1. Al5P3As2 (R3m): PBE0@PBE calculated width of the largest electronic gap close to EF 2.609 eV, calculated energy gap between occupied and unoccupied states 2.609 eV
2. Li2Co3NbO8 (R-3m): PBE calculated width of the largest electronic gap close to EF 0.899 eV, calculated energy gap between occupied and unoccupied states 0.899 eV
3. Si2CO6 (C2): PBE+D4 calculated width of the largest electronic gap close to EF 6.678 eV, calculated energy gap between occupied and unoccupied states 6.678 eV
4. wurtzite copper iodide: PBE+D3(BJ) calculated width of the largest electronic gap close to EF 1.174 eV, calculated energy gap between occupied and unoccupied states 1.174 eV [measured: CuI (sphalerite, F-43m): band gap 2.95 eV (298 K, direct)]
5. ScGaN2 (P3m1), neutral V_N center (next to 3 Ga and 1 Sc), 36-atom supercell: AM05 calculated width of the largest electronic gap close to EF 1.346 eV, calculated energy gap between occupied and unoccupied states 0.000 eV
6. SiGe (R-3m), neutral V_Ge center, 64-atom supercell: PBE0 (remark: doubtful) calculated width of the largest electronic gap close to EF 0.492 eV, calculated energy gap between occupied and unoccupied states 0.492 eV, total spin moment ms of the cell 2 μ_B [measured: Si0.5Ge0.5 (alloy, amorphous): optical gap 1.45 eV (film, hydrogenated a-Si,Ge:H, about 50 at.% Ge, glow discharge, Tauc plot)]
7. GaAl5P3As3 (P3m1), Zn_Al center (site 3 of 5), 1/20 substitution: r²SCAN+rVV10 (remark: doubtful: the moment doesn't fit the electron count, so bands are partly filled on this k-mesh) calculated width of the largest electronic gap close to EF 1.294 eV, calculated energy gap between occupied and unoccupied states 0.000 eV
8. Zn3SiGe2N6 (C2/m): HSE06 calculated width of the largest electronic gap close to EF 2.427 eV, calculated energy gap between occupied and unoccupied states 2.427 eV
9. rock-salt scandium mononitride (Fm-3m), neutral V_N center, 32-atom supercell: PBE calculated width of the largest electronic gap close to EF 0.269 eV, calculated energy gap between occupied and unoccupied states 0.000 eV [measured: undoped ScN (Fm-3m): band gap 0.9 eV]
10. vacancy-ordered double perovskite cesium tin(IV) chloride: HSE06@PBE calculated width of the largest electronic gap close to EF 3.977 eV, calculated energy gap between occupied and unoccupied states 3.977 eV [measured: optical gap 4.66 eV (diffuse reflectance)]
11. In8TeSSe6 (P3m1): PBEsol0 calculated width of the largest electronic gap close to EF 1.565 eV, calculated energy gap between occupied and unoccupied states 1.565 eV
12. MgZnO2 (C2/m): HSE06+D3(BJ) calculated width of the largest electronic gap close to EF 4.054 eV, calculated energy gap between occupied and unoccupied states 4.054 eV [measured: Mg0.5Zn0.5O (alloy): band gap 4.5 eV (film)]
13. B12AsP (R3m): PBEsol calculated width of the largest electronic gap close to EF 2.498 eV, calculated energy gap between occupied and unoccupied states 2.498 eV
14. SnSi5C6 (P3m1), B_C center (site 1 of 6), 1/18 substitution: GFN1-xTB (tight binding) calculated width of the largest electronic gap close to EF 1.284 eV, calculated energy gap between occupied and unoccupied states 0.000 eV
15. Hf2GeSiO8 (I-4), neutral Si_Hf center (site 2 of 2), 24-atom supercell: HSE06@PBE calculated width of the largest electronic gap close to EF 4.508 eV, calculated energy gap between occupied and unoccupied states 4.508 eV
16. cubic zinc telluride, Al_Zn center, 1/16 substitution: PBE calculated width of the largest electronic gap close to EF 1.204 eV, calculated energy gap between occupied and unoccupied states 0.000 eV [measured: undoped ZnTe (F-43m): band gap 2.39 eV (2 K)]
17. Mg4SeTe3 (P-4m2), P_Se center, 1/4 substitution: HSE06@PBE calculated width of the largest electronic gap close to EF 1.855 eV, calculated energy gap between occupied and unoccupied states 1.010 eV, total spin moment ms of the cell 1 μ_B, maximum local spin moment 0.203 μ_B
18. SnGeSSe (Pm), In_Ge center (next to 3 S), 1/8 substitution: r2SCAN calculated width of the largest electronic gap close to EF 0.535 eV, calculated energy gap between occupied and unoccupied states 0.000 eV
19. ScInGaAlS6 (R3), Zn_Ga center, 1/4 substitution: HSE06 calculated width of the largest electronic gap close to EF 1.912 eV, calculated energy gap between occupied and unoccupied states 0.260 eV, total spin moment ms of the cell 1 μ_B, maximum local spin moment 0.061 μ_B
20. magnesium germanium nitride (P3m1), neutral Mg_Ge center, 36-atom supercell: PBE+D3(BJ) calculated width of the largest electronic gap close to EF 0.635 eV, calculated energy gap between occupied and unoccupied states 0.000 eV [measured: MgGeN2 (Pna21): band gap 4.28 eV (film, optical transmittance)]
21. spinel CdIn2O4 (Fd-3m), neutral H interstitial, 28-atom cell: PBEsol calculated width of the largest electronic gap close to EF 0.650 eV, calculated energy gap between occupied and unoccupied states 0.000 eV
22. MgZn4O5 (R3m), neutral V_O center (site 1 of 5), 30-atom supercell: HSE06@PBE calculated width of the largest electronic gap close to EF 1.597 eV, calculated energy gap between occupied and unoccupied states 1.597 eV [measured: Mg0.2Zn0.8O (wurtzite, P63mc): band gap 3.58 eV (film, 300 K, UV-Vis transmittance and reflectance)]
23. La2I3Br3 (P3), neutral O_i center, 24-atom supercell: HSE06 calculated width of the largest electronic gap close to EF 2.929 eV, calculated energy gap between occupied and unoccupied states 2.929 eV
24. CdMgSSe (R3m), neutral S_Se center, 28-atom supercell: r²SCANh calculated width of the largest electronic gap close to EF 2.602 eV, calculated energy gap between occupied and unoccupied states 2.602 eV